| Formula | Symmetry | Case | Theory | Remark | Result | lab value |
|---|---|---|---|---|---|---|
| ZrVP | Pnma | - | revPBE | - | density of states within about 0.4 eV of the Fermi energy 0.497 states/eV per atom | - |
| trigonal GaAl2P3(11-20) | P3m1, #156 | d_slab = 7.7 Å | HSE06@PBE | - | calculated bandgap 2.04 eV | - |
| hexagonal gadolinium oxide(0001) | - | d_slab = 17.5 Å | GGA-PBEsol | - | calculated bandgap 3.00 eV | bulk Gd2O3 (cubic, Ia-3): band gap = 5.4 eV |
| tetragonal MnNiO2(110) | P4/mmm, #123 | d_slab = 8.7 Å | DFT-LDA | not the ground state | largest local magnetic moment (spin contribution) 4.296 μ_B | - |
| tetragonal vanadium diantimonide(101) | I4/mcm, #140 | d_slab = 10.5 Å | GGA-PBEsol | - | density of states within about 0.2 eV of the Fermi energy 0.773 states/eV per atom | - |
| B1 potassium fluoride(001) | - | d_slab = 21.3 Å | PBE+D4 | - | ionization potential (IP) 6.01 eV | KF (Fm-3m): ionisation energy = 10.44 eV (photoelectric threshold) |
| IrNiSi2 | Pmc21 | - | PET-OMat-S (machine-learned potential) | without LO-TO splitting | ω_max(Γ) 418 cm⁻¹ | - |
| orthorhombic Si2GeSn | Pmma, #51 | - | r²SCAN+rVV10 | - | density of states within about 0.4 eV of the Fermi energy 0.096 states/eV per atom | - |
| rhombohedral InMnH3 | R3m, #160 | - | GGA-PBEsol | - | cell length a 4.732 Å; c-axis lattice parameter 6.174 Å | - |
| cubic diamond (carbon) | - | - | RPBE | - | calculated E_g^dir 5.617 eV | smallest direct gap = 7.3 eV (diamond) |
| cubic Cu4ICl3 | P-43m, #215 | - | GGA-PBEsol | - | electron effective mass m* 0.19 m_0 | - |
| orthorhombic Ta2CuAl(110) | Pmmm, #47 | d_slab = 4.6 Å | GGA-PBEsol | - | surface energy σ 2.20 J m⁻² | - |
| trigonal Sn3SiGeC3 | P3m1, #156 | 2D sheet, 2L | revPBE | - | calculated bandgap 0.00 eV | - |
| 2H-copper indium oxide | P6_3/mmc, #194 | neutral antisite Cu on the In sublattice (Cu_In), supercell of 32 atoms | GGA-PBE | - | average displacement of first-nearest-neighbor atoms away from the defect site -0.057 Å; largest atomic shift in the host crystal 0.077 Å | - |
| tetragonal Mo5As4(110) | I4/m, #87 | d_slab = 20.3 Å | GGA-PBEsol | - | workfunction 4.21 eV | - |
| L10 NiFe | P4/mmm | (110) surface, 7.0 Å film | GGA-PBEsol | - | mean nearest-neighbour distance 2.429 Å; height difference between the highest and lowest nuclei in the film 5.204 Å; minimum nearest-neighbour distance 2.421 Å | - |
| monoclinic TaMoO4(001) | P2_1/c, #14 | d_slab = 9.9 Å | GGA-PBE | doubtful: the cells may differ in a second way, such as a distortion that only some of them made, so their differences needn't come from the stated change | conduction band minimum below the vacuum level 5.21 eV | - |
| α-silicon nitride | - | neutral N vacancy defect (Vac_N) (site 1 of 4), supercell of 28 atoms | PBEsol+D3 | - | calculated largest energy gap near the Fermi level 1.384 eV; calculated gap between the highest occupied and lowest unoccupied levels 0.317 eV | undoped Si3N4 (P31c): optical gap = 5.6 eV (powder, diffuse reflectance edge) |
| trigonal Al2Cu | P-3m1, #164 | neutral Al vacancy defect (Vac_Al), +2% biaxial strain in the (0001) plane (cubic {111}), 27-atom supercell, Al-rich conditions | SevenNet-l3i5 (machine-learned potential) | - | E_f 0.78 eV | - |
| AlB3N4 | Cm | Si substituting for N (site 5 of 8), 6.25% Si | GGA-PBE | - | cell length a 10.37 Å; b 2.733 Å; c-axis lattice parameter 9.590 Å; mean dopant–neighbour distance over the 4 closest atoms 1.915 Å; change in average atomic volume 6.017 % | - |
| SrHfBi4Sb2 | P-4m2 | - | PET-OMat-S (machine-learned potential) | - | volume per atom 29.8 Å³ per atom | - |
| Ti2ZrCN2 | I4mm | - | PET-OMat-S (machine-learned potential) | - | bulk modulus B_0 245 GPa | - |
| antimony telluride | - | Br-on-Te substitution (Br_Te) (6-fold site) in a sheet, 4.76% Br-doped | GGA-PBE | - | vertical distance between the top and bottom atoms 7.398 Å; mean dopant–neighbour distance over the 6 closest atoms 3.288 Å; relative change in area per atom 1.860 % | - |
| Pt5S7Se3 | P3m1 | Fe substituting for Pt (site 1 of 5), 20% Fe | LDA (VWN) | - | density of states within about 0.4 eV of the Fermi energy 0.362 states/eV per atom; spin polarization near the Fermi level -40.43 %; total spin moment per cell 1.408 μ_B; largest local magnetic moment (spin contribution) 1.363 μ_B | - |